DFT results

| compound | symmetry | case | experimental value | functional | atomic volume [Å3/atom] |
|---|---|---|---|---|---|
| Cu2HgSiSTe3 | Cm | - | - | r²SCAN | 26 |
| L12 Ni3Sn | Pm-3m | -1.2% uniaxial strain along [001] | unstrained Ni3Sn (Pm-3m): volume = 13.03 Å³/atom (diffraction) | PET-OMat-S (machine-learned potential) | 13 |
| Ti2TaCu6 | P6/mmm, No. 191 | - | - | EAM (force field) | 14 |
| GeF4 | C2/c, No. 15 | - | GeF4 (I-43m): volume = 16.50 Å³/atom (diffraction) | PET-OMAD-S+D3(BJ) (machine-learned potential) | 15 |